compound	symmetry	case	theory	remark	result	experiment
Co3N	P6322	+0.75% uniaxial strain along [0001]	r2SCAN	-	average DOS within approximately ±0.2 eV of the Fermi level 0.942 states/eV per atom; spin polarization near EF -70.27 %; largest single-site spin moment (m_max) 1.315 Bohr magnetons; ΔE vs. the undeformed cell 0.340 meV/atom; uniaxial normal stress (compression negative) 1.427 GPa	-
2H delafossite copper aluminum oxide	-	+1.6% (10-10) biaxial strain	HSE06	-	cell volume per atom 10 Å^3/atom	unstrained CuAlO2 (P63/mmc): volume = 9.99 Å³/atom (diffraction)
ScNi4Zn	F-43m	-	r2SCAN	-	e-ph coupling constant 0.196; electron mean free path at 300 K 8.351 nm	-
Cd2Se3Zn	P3m1, No. 156	uniaxially strained by -3% along [0001]	HSE06	-	⟨ε⊥⟩ 0.920 %	-
CsRb2TaTe4	I-42m, No. 121	-	v2-sregTM	-	hole conductivity effective mass (directional harmonic mean) 0.899 m_e	-
CaMgC4	Cmmm	-	PET-MAD-S 1.6 (machine-learned potential)	without LO-TO splitting	highest-frequency Γ mode without LO–TO splitting 1972 1/cm	-
Na2MoF5	P4/mmm	-	HSE06	not the ground state	largest single-site spin moment (m_max) 1.918 Bohr magnetons	-
CsLi2RbTe2	P4mm, No. 99	-	AM05	-	calculated direct band gap 2.332 eV	-